DFT results

* cubic Mg2SiO4 (space group Fd-3m, cubic), +3% strain applied along the [111] axis: DFT-LDA atomic volume 9 Å³ per atom; vs experimental value: unstrained Mg2SiO4 (Fd-3m): volume = 9.36 Å³/atom (diffraction)